First-principles data

- NiZrGe (space group Pnma): r2SCAN+rVV10 volume 15.4 Å³ per atom
- Pt2Rh2Ti3 (space group C2/m): SG4 volume 14.7 Å³ per atom
- Al2CoPt5Pd (space group Fmm2): EAM (force field) volume 14.6 Å³ per atom
- AlCo8 (space group I4/mmm): r2SCAN meta-GGA volume 11.1 Å³ per atom
- Nb2YGe2 (space group Fmmm): r2SCAN meta-GGA volume 19.5 Å³ per atom
- InLi2SbSe4 (space group I-4m2): r2SCAN meta-GGA volume 22.3 Å³ per atom
- MgPbBaF6 (space group Cmcm): DFT (PBEsol) volume 14.1 Å³ per atom
- PtSSe (space group Cm): rVV10 volume 20.8 Å³ per atom
- GaAg3Sr (space group I4mm): r2SCAN+SOC volume 22.7 Å³ per atom
- tetragonal zircon VBiO4 (space group I41/amd): r2SCAN+D3(BJ)-ATM volume 14.2 Å³ per atom; vs observed: volume 14.63 Å³/atom (diffraction)
- Pb (space group I41/amd): PET-MAD-S 1.6 (machine-learned potential) volume 32.3 Å³ per atom; vs observed: Pb (Fm-3m): volume 30.33 Å³/atom (diffraction)
- La3Pt2Ge2 (space group Immm): r2SCAN meta-GGA volume 25.5 Å³ per atom
- BaAgCrTe3 (space group P21/m): MACE-MPA-0 (machine-learned potential) volume 30.0 Å³ per atom
- MgYbGe (space group Pnma): SevenNet-l3i5 (machine-learned potential) volume 22.9 Å³ per atom
- NiCoRu2Sr4Si4 (space group I-42m): HSE12s volume 24.0 Å³ per atom
- BaSrBi2Cu2S6 (space group Amm2): PET-OMat-S (machine-learned potential) volume 23.7 Å³ per atom
- ZnMg5Ca8 (space group Cmmm): MACE-MPA-0 (machine-learned potential) volume 32.2 Å³ per atom
- Zn3Ta (space group P-6m2): HSE06 hybrid DFT volume 16.0 Å³ per atom
- CoIn3 (space group P42/mnm): r2SCAN meta-GGA volume 20.5 Å³ per atom; vs observed: volume 20.70 Å³/atom (diffraction)
- Na6H2Cl3F (space group Cm): DFT (PBEsol) volume 17.9 Å³ per atom
- ZnNi8Si2 (space group Immm): PET-OMAD-S (machine-learned potential) volume 10.9 Å³ per atom
- VNbZrGe6 (space group P2): PET-OMat-S (machine-learned potential) volume 16.6 Å³ per atom
- Sr3SiS (space group Imma): DFT (PBEsol) volume 33.1 Å³ per atom
- Ga3NiY3Si2 (space group P-62m): r2SCAN meta-GGA volume 18.7 Å³ per atom